AM05 run on SrCaZnP2 (space group Cmc21) finished: computed E_g (direct) = 1.100 eV
r²SCAN run on CaBi₂ZrO₆ (space group P6̄m2, #187) finished: computed E_g (direct) = 0.796 eV
optB88-vdW run on C₄H₁₀N₂O₄ (space group P2₁2₁2₁, #19), biaxial ε_∥ = -1.5%, (001) plane finished: computed E_g (direct) = 4.875 eV; vs experiment: unstrained C4H10N2O4 (P212121): optical gap 5.1 eV (single crystal, UV-vis absorbance and diffuse reflectance edge)
r2SCAN0 run on chalcopyrite copper indium telluride, biaxial ε_∥ = -2%, (001) plane finished: computed E_g (direct) = 1.825 eV; vs experiment: unstrained CuInTe2 (chalcopyrite, I-42d): band gap 0.95 eV (298 K)
sX-LDA run on C₂₆H₈F₄N₄S₂ (space group P2₁/c, #14), P = 1.5 GPa finished: computed E_g (direct) = 0.497 eV
HSE06 run on titanium dioxide-B, uniaxially strained by +1% along [100], zero transverse strain finished: computed E_g (direct) = 4.507 eV; vs experiment: unstrained TiO2 (anatase, I41/amd): smallest direct gap 3.5 eV
M06-SX run on Si₃ZrO₈ (space group P4̄2m, #111) finished: computed E_g (direct) = 6.584 eV
r2SCAN+D3(BJ) run on TiGeSeTe₃ (space group Cmc2₁, #36) finished: computed E_g (direct) = 0.535 eV
HSE06 run on Ba4Ta2O9 (space group P63/m), +2.4% uniaxial strain along [1-100], other dimensions held finished: computed E_g (direct) = 5.595 eV, energy difference ΔE with respect to the unstrained lattice = 4.180 meV per atom, axial stress under uniaxial loading (tensile positive) = 3.265 GPa
B3LYP run on Cs₂AgAuCl₆ (space group I4/mmm, #139), uniaxially strained by +2.4% along [001], zero transverse strain finished: computed E_g (direct) = 1.654 eV
HSE06 run on Ga4Al3P2As5 (space group Imm2), at 2 GPa finished: computed E_g (direct) = 2.067 eV
LDA run on Ag₄In₄Se₅S₃ (space group P1, #1) finished: computed E_g (direct) = 0.200 eV
GW (G₀W₀@r2SCAN) run on Cu₄HF₃ (space group Pm3̄m, #221) finished: computed E_g (direct) = 0.629 eV
B1WC run on Ba₂MoWO₈ (space group I4̄, #82) finished: computed E_g (direct) = 5.781 eV
HSE06+D3 run on C₇H₈N₄Te (space group P2₁, #4), biaxial ε_∥ = -2%, (010) plane finished: computed E_g (direct) = 2.420 eV
HSE06 run on pyrite-type SiN₂, biaxial ε_∥ = -2.4%, (001) plane finished: computed E_g (direct) = 7.401 eV, harmonic average of the effective mass of holes over crystal directions = 0.678 m_0, energy difference ΔE with respect to the unstrained lattice = 25.67 meV per atom, direction-averaged in-plane stress σ_ip (positive for tension) = -24.75 GPa
PBEsol run on Ti₂PtNiSi₂ (space group R3m, #160) finished: computed E_g (direct) = 1.249 eV
HSE06 run on AgCNSe (space group Pnnm), on the lattice of AgCNS finished: computed E_g (direct) = 3.101 eV, median photon energy hν for optical transitions = 7.659 eV
r²SCAN run on SrAu₂SiS₄ (space group I222, #23) finished: computed E_g (direct) = 2.092 eV
DD-r2SCANH run on GeSn2Zn3O6 (space group P4mm) finished: computed E_g (direct) = 3.170 eV
rev-vdW-DF2 run on Ti2Sn3S5Se5 (space group Cm), +1.5% biaxial strain in the (001) plane (remark: doubtful: the gap is so narrow that the bands may be crossed or inverted) finished: computed E_g (direct) = 0.431 eV
PBEsol run on YGaI₂Cl₂ (space group P1̄, #2), biaxially strained by +2% in the (001) plane, cell otherwise fixed finished: computed E_g (direct) = 1.784 eV
AM05 run on Mg₃In₂O₆ (space group R3m, #160) finished: computed E_g (direct) = 1.688 eV
SCAN+rVV10 run on C7H4Cl2O (space group P21), +3% biaxial strain in the (001) plane finished: computed E_g (direct) = 3.121 eV
optB88-vdW run on Cs₂CdPb (space group Cmcm, #63) finished: computed E_g (direct) = 0.207 eV
HSE12s run on Ag2ZnSiS2Te2 (space group C2) finished: computed E_g (direct) = 1.722 eV, median photon energy hν for optical transitions = 5.577 eV
HSEsol run on C4H2N2O4 (space group P21/c) finished: computed E_g (direct) = 3.797 eV
evGW@r2SCAN run on Ag3GeF7 (space group R3m) finished: computed E_g (direct) = 4.424 eV
HSE06 run on GePtS3Se (space group Pm), on the lattice of ZrPtS3Se finished: computed E_g (direct) = 1.692 eV
PBEsol run on Al₆PAs₂Sb₃ (space group Cm, #8) (remark: doubtful: it relaxed to a cell whose proportions differ from the given one's by over 8%) finished: computed E_g (direct) = 0.605 eV
GW (G₀W₀@HSE06) run on CuPN2 (space group I-42d), +1.6% biaxial strain in the (100) plane, other dimensions held finished: computed E_g (direct) = 3.747 eV
HSE06 run on BiAs2InSe2Te4 (space group Pm), -1.5% biaxial strain in the (001) plane finished: computed E_g (direct) = 0.495 eV